At the DFT-PBE level, AsCo2I in P-6m2, hexagonal (remark: doubtful: it includes the strain energy of another functional's geometry) shows a formation energy of 0.17 eV per atom. According to MACE-MPA-0 (machine-learned potential), Al2InP2As in Cm has a volume of 23.3 Å³ per atom. At the DFT (LDA) level, a (100)-oriented CGe3Si2 surface in Imm2, orthorhombic (7.3 Å thick) (remark: doubtful: the average over energy may be far from the value at the Fermi level itself, and can even change the other way) shows a density of states within about 0.2 eV of the Fermi level of 0.166 states/eV per atom. According to DFT-PBEsol, magnesium metagermanate in C2/m, monoclinic has a lattice constant a of 11.04 Å, a lattice constant b of 2.949 Å, a lattice constant c of 6.456 Å, a density of 4.747 g/cm³, a mean distance to the nearest neighbour of 1.869 Å and a β of the conventional cell of 105.3 °. Experiment gives MgGeO3 (ilmenite, R-3) a density of 4.97 g/cm³. According to DFT-PBE, Ga-site Pb (Pb(Ga)) (site 3 of 3) in Al4Ga3P7 in R3m, rhombohedral (1 out of 9) (remark: doubtful) has a net spin moment of the cell of 0.013 μB and a largest spin moment on one atom of 0.001 μB. According to PET-OMAD-S (machine-learned potential), Cd4S3Se in P3m1, trigonal has a volume of 25.6 Å³ per atom. At the DFT-PBE level, a neutral vacancy on the P sublattice (V(P)) in Al4As2PSb in Pm, monoclinic (simulation box of 32 atoms) (remark: doubtful: the moment doesn't fit the electron count, so bands are partly filled on this k-mesh) shows a net spin moment of the cell of 0.776 μB and a largest spin moment on one atom of 0.051 μB. At the DFT-r2SCAN level, elemental tantalum in Im-3m, cubic shows a volume of 18.1 Å³ per atom. In the lab, Ta (Im-3m) shows a volume of 18.06 Å³/atom (diffraction). At the DFT-PBE level, C4Hf2NNbTi2 in Imm2, orthorhombic (remark: doubtful: it includes the strain energy of another functional's geometry) shows an energy of mixing from Hf2Ti2NbN5 and Hf2Ti2NbC5 in the Imm2 structure of -39.56 meV/atom. At the BLYP level, bcc elemental iron shows a magnetic moment of 2.37 μB per atom. In experiments on Fe (Im-3m), the saturation moment per atom is 2.2 μB (bcc). At the DFT-PBEsol level, the (001) surface of diamond cubic Si in Fd-3m (5.4 Å film, hydrogen-capped) shows an ionization energy of 5.36 eV. At the DFT-PBE level, a (001)-oriented C54 titanium digermanide surface (8.8 Å thick) shows a density of states within about 0.2 eV of the Fermi level of 0.956 states/eV per atom. According to PBE+D3(BJ), a nanosheet of MoS4Se2W2 in Cm, monoclinic (2-layer) (remark: doubtful) has an electron effective mass of 0.51 electron masses. According to rVV10, a (0001)-oriented Mo2Nb surface in P-3m1, trigonal (8.4 Å thick) has a work function of 4.24 eV. According to MACE-MPA-0+D3(BJ) (machine-learned potential), AlInN4Sc2 in Pmmm, orthorhombic has a transverse speed of sound in a polycrystal of 5.007 km/s and an elastic Debye temperature of 744.2 K. According to DFT-PBEsol, a (110)-oriented film of HgMgS2 (film thickness ~11 Å, {100}-oriented with respect to the parent cubic axes, Pb in place of the outermost Hg) has a density of states within about 0.2 eV of the Fermi level of 0.081 states/eV per atom.